compound & symmetry & case & theory & remark & result & measured \\
\hline
Sn2As2O7 & P21/c & - & PBE & - & volume 18.2 Å³ per atom & - \\
ordered Ba₀.₅Ca₀.₅ZrO₃ & P4/mmm & pressurized to 12 GPa & rigid-ion Morse (force field) & - & volume 13.6 Å³ per atom & - \\
Nb₂O₅ (niobia) & Cmmm & +2.4% uniaxial strain parallel to [100] & HSE06@PBE & - & calculated smallest direct gap 3.969 eV & unstrained Nb2O5 (orthorhombic, Pbam): band gap = 3.5 eV \\
Co₄Fe₂W₆B & Fd3̄m & - & PBE & - & magnetic moment 0.00 μB per atom & - \\
Ta2Re2SeTe7 & P3m1 & at 1.5 GPa & r2SCAN+rVV10 & - & calculated band gap 0.00 eV & - \\
rosiaite-type strontium metaantimonate & - & -1% uniaxial strain parallel to [0001] & PBEsol & - & volume 14.5 Å³ per atom & unstrained SrSb2O6 (P-31m): volume = 14.35 Å³/atom (294 K, diffraction) \\
MoPF & P-6m2 & - & rev-vdW-DF2 & - & volume 14.9 Å³ per atom & - \\
CdPd₅Se & P4/mmm & - & MACE-MPA-0 (machine-learned potential) & - & volume 17.0 Å³ per atom & - \\
Ni₆TmTe₆Se₂ & R3̄ & - & PBE & - & lattice constant a 9.711 Å; lattice constant c 11.53 Å & - \\
PdPtSi₂ & P2₁ & fixed CoPdSi₂ cell & SCAN & - & density of states within about 0.2 eV of the Fermi level 0.235 states/eV per atom & - \\
Hf3Cr2N5 & R-3m & - & PBEsol & - & magnetic moment 0.38 μB per atom & - \\
La₃Si₂ & P4/mbm & -1.5% equibiaxial strain in (110) & PBE & - & density of states within about 0.2 eV of the Fermi level 1.088 states/eV per atom; energy relative to the unstrained cell 2.786 meV/atom; mean in-plane stress, positive in tension -1.203 GPa & - \\
Al₄In₂N₃Sb₃ & P3m1 & - & rVV10 & - & density of states within about 0.4 eV of the Fermi level 0.277 states/eV per atom & - \\
Sn₂AuPd & P3̄m1 & under uniaxial strain of +1.5% in the [0001] direction, other dimensions fixed & rSCAN & - & density of states within about 0.2 eV of the Fermi level 0.352 states/eV per atom; mean Fermi velocity 9.563 10⁵ m/s & - \\
ordered Ge₁.₅Si₁.₅N₄ & P6̄ & -2% uniaxial strain parallel to [112̄0] & PBEsol & - & energy relative to the unstrained cell 3.588 meV/atom; uniaxial stress, positive in tension -4.922 GPa & - \\
CdZn₂Mg₃S₃Se₃ & P31m & under uniaxial strain of +2.4% in the [0001] direction, other dimensions fixed & PBEsol & without LO-TO splitting & highest zone-center phonon 328 cm⁻¹ & - \\
ordered Ge₀.₇₅Si₀.₂₅O₂ & R3̄ & - & HSE06@PBE & - & calculated band gap 3.47 eV & - \\
Lu2GeSiO7 & Pm & - & HSE06@PBE & - & calculated smallest direct gap 5.911 eV & - \\
PdPtGeSi & Pmc2₁ & - & r2SCAN & - & volume 15.6 Å³ per atom & - \\
BaZrTe6 & Amm2 & +1.5% biaxial strain in the (001) plane & rev-vdW-DF2 & doubtful & density of states within about 0.2 eV of the Fermi level 0.391 states/eV per atom & - \\
ordered W₀.₅Mo₀.₅Ge₀.₇₅Si₁.₂₅ & Pm & +2% uniaxial strain parallel to [010] & PBEsol & - & energy relative to the unstrained cell 6.979 meV/atom; uniaxial stress, positive in tension 8.042 GPa & - \\
Mn₂Cs₃O₂F₇ & C2/c & - & r2SCAN & - & largest spin moment on one atom 2.580 μB & - \\
ZrTi3O8 & Cmmm & +4.5% shear strain between [100] and [010] & RPBE & - & hole mass (harmonic mean over directions) 3.590 m_e; energy relative to the unstrained cell 2.796 meV/atom; shear stress 1.807 GPa & - \\
YLuGa2O6 & I-42m & - & PBE & - & formation energy -2.58 eV per atom & - \\